First-principles data

With DFT (PBEsol), we obtain for the (010) surface of RhIrO₄ (rhodium iridium oxide) in Cmmm (9.5 Å film) a density of states within about 0.2 eV of the Fermi level of 0.693 states/eV per atom.
With PW91, we obtain for the (100) surface of Y2AlSi2 in Immm (8.1 Å film) a work function of 3.64 eV.
Calculations on Ge3SnSi2N8 in Pm with PW91 yield an electron effective mass of 0.31 m_e.
Calculations on the (0001) surface of C40 TaSi2 in P6222 (13.2 Å film) with DFT (PBE) yield a calculated band gap of 0.00 eV. When bulk TaSi2 (P6222) is measured, the band gap is 0 eV (a metal, no gap).
With PET-MAD-S 1.6 (machine-learned potential), we obtain for TiTaNbC₃ (titanium tantalum niobium carbide) in P3m1 a bulk modulus of 237 GPa.
Calculations on the (100) surface of CoNiSi₄ (cobalt nickel silicide) in Pmmn (3.8 Å film) with DFT-LDA (remark: doubtful: it includes the strain energy of another functional's geometry) yield a surface energy of 1.97 J/m2.
Calculations on the (112̄0) surface of Co-Ag compound CoAg in P6̄m2 (6.6 Å film) with optB88-vdW yield a density of states within about 0.2 eV of the Fermi level of 1.059 states/eV per atom, a spin polarisation near the Fermi level of -76.95 % and a largest spin moment on one atom of 1.725 μB.
With DFT (PBEsol), we obtain for Na₂K₂H₄Se₃S in Cm (remark: doubtful: it includes the strain energy of another functional's geometry) an energy of mixing from KNaH2S2 and KNaH2Se2 in the Pm structure of 1.223 meV/atom.
With DFT (PBEsol), we obtain for Ge substituting for C in TiMo3C2N2 in P-3m1 (1 in 8) a substitution energy of 3.32 eV.
With DFT (PBE), we obtain for the (100) surface of RuNiGe₂ (ruthenium nickel germanide) in P2₁ (4.8 Å film) a mean distance to the nearest neighbour of 2.429 Å, a distance between the film's outermost nuclei of 3.250 Å and a shortest distance between two atoms of 2.411 Å.
Calculations on neutral interstitial O in Be₂KBO₃F₂ in R32 (36-atom cell) with r2SCAN meta-GGA yield a largest shift of a host atom of 0.451 Å.
With r2SCAN meta-GGA, we obtain for silver sulphide(010) surface in Cmcm (14.8 Å film) a calculated smallest direct gap of 1.685 eV. When bulk Ag2S (P21/c) is measured, the band gap is 1.1 eV (approximate).
With AM05, we obtain for Ti₄N₄SO in Cm (remark: doubtful) a hole mass (harmonic mean over directions) of 3.210 m_e.
With SevenNet-l3i5 (machine-learned potential), we obtain for the (010) surface of FeNiB₂ (iron nickel boride) in Pmn2₁ (15.2 Å film) a surface energy of 1.90 J/m2.
With PBE+U, we obtain for the (100) surface of sodium cuprate(III) in C2/m (11.5 Å film) an electron affinity of 5.11 eV.
With PET-OMat-S (machine-learned potential), we obtain for a Ga atom occupying a Hg lattice site (next to 4 Te) in Hg₃STe₂ in P3m1 (1 in 12) a substitution energy of -0.46 eV.
Calculations on the (10-10) surface of CoNiAs2 in P-3m1 (9.4 Å film) with DFT (PBEsol) (remark: doubtful: it includes the strain energy of another functional's geometry) yield a surface energy of 1.11 J/m2.
With HSE06@PBE, we obtain for CdZn3O4 in Amm2 a calculated band gap of 1.88 eV. Experiment gives CdZn3O4 (alloy, P63mc) a band gap of 2.46 eV (film, near-band-edge luminescence).
With DFT (PBEsol), we obtain for neutral interstitial Si in GeSi₃ in Pmm2 (under +1% of biaxial strain in the (100) plane ({110} on the underlying cubic axes), 32-atom cell) (remark: doubtful: the result may have an error that comes from the set-up or the analysis) a largest shift of a host atom of 2.317 Å.
Calculations on TiHfCSi(100) surface in Pmn2₁ (9.1 Å film) with DFT (PBEsol) yield a mean distance to the nearest neighbour of 2.010 Å, a distance between the film's outermost nuclei of 8.343 Å and a shortest distance between two atoms of 1.883 Å.
Calculations on the (001) surface of Ti₂VC₃ (titanium vanadium carbide) in Immm (18.0 Å film) with DFT (PBE) yield a density of states within about 0.2 eV of the Fermi level of 0.346 states/eV per atom.
Calculations on Si₂GeO₆ in C2 with WC (remark: doubtful: it includes the strain energy of another functional's geometry) yield an energy of mixing from SiO2 and GeO2 in the P3221 structure of 14.20 meV/atom.
With PBE+D3(BJ), we obtain for a (100) film of CsCNS (about 8 Å thick) an ionization potential of 5.38 eV.
Calculations on the (110) surface of Nb-Mo compound Nb₂Mo₃ in I4/mmm (9.0 Å film) with DFT (PBEsol) yield a work function of 4.52 eV.
Calculations on orthorhombic iron ditelluride(001) surface (7.8 Å film) with DFT (PBE) (remark: doubtful) yield a density of states within about 0.2 eV of the Fermi level of 0.912 states/eV per atom.
With DFT (PBE), we obtain for ZrTi₂V₂N₅ (zirconium titanium vanadium nitride) in Immm a volume of 9.8 Å³/atom.
With r2SCAN meta-GGA, we obtain for a Ga atom occupying a Si lattice site in ZnAg₂SiO₄ in Pc (1 in 4) a lattice constant a of 5.428 Å, a lattice constant b of 5.528 Å, a lattice constant c of 8.746 Å, a mean distance from the doped site to its 4 nearest neighbours of 1.849 Å and a change in volume per atom of 0.827 %.
With DFT (PBEsol), we obtain for YSc3In4Al4N12 in P3m1 a hole mass (harmonic mean over directions) of 0.710 m_e, a shear modulus (Hill average) of 116.5 GPa, a Young's modulus (Hill average) of 294.1 GPa, an elastic constant C11 of 380.6 GPa, an elastic constant C12 of 135.8 GPa and an elastic constant C13 of 99.53 GPa.
Calculations on γ-nickel(311) surface (14.5 Å film) with DFT (PBE) yield a magnetic moment of 0.64 μB/atom.
With SevenNet-0 (machine-learned potential), we obtain for a neutral Fe antisite on the Ni site in Co-Ni-Fe compound Co₃NiFe₄ in Im3̄m (32-atom cell, from the pure elements) a formation energy of -0.33 eV.
With PBE+D3(BJ), we obtain for Bi₂O₂BrCl in Imma a lattice constant a of 5.540 Å, a lattice constant b of 5.547 Å and a lattice constant c of 15.52 Å.
Calculations on a neutral Mg vacancy in karrooite (magnesium dititanate) (48-atom cell) with DFT (PBE) yield a mean outward shift of the defect site's first shell of neighbours of 0.091 Å and a largest shift of a host atom of 0.162 Å.